First-principles data

r2SCAN run on PaRhBa2O6 (#225) finished: D_calc = 7.88 g/cm^3, E_hull (compound itself excluded from the hull) = -46 meV/atom, cohesive energy (E_coh) = 6.23 eV atom⁻¹
r2SCAN run on Pd2SrP2 (#139) finished: volume per atom = 18 Å³ per atom [experimental value: volume 17.48 Å³/atom (diffraction)]